Ba2MgB6O12 (#148) by HSE => theoretical smallest direct gap 7.55 eV, theoretical fundamental gap including spin–orbit effects 7.19 eV; vs experimental value: optical gap = 6.97 eV (single crystal, UV transmission cut-off)
BaSrLaAlO5 (#69) by PBEsol ΔSCF, scaled to measurement => estimated E_abs (Ce³⁺, lowest 4f→5d) 2.78 eV